Computed values

1. InP(110) surface, 14.5-Å-thick slab: PBE0@PBE electron affinity (EA) 3.60 eV [measured: electron affinity 4.4 eV ((110) face, derived from the photoelectric threshold)]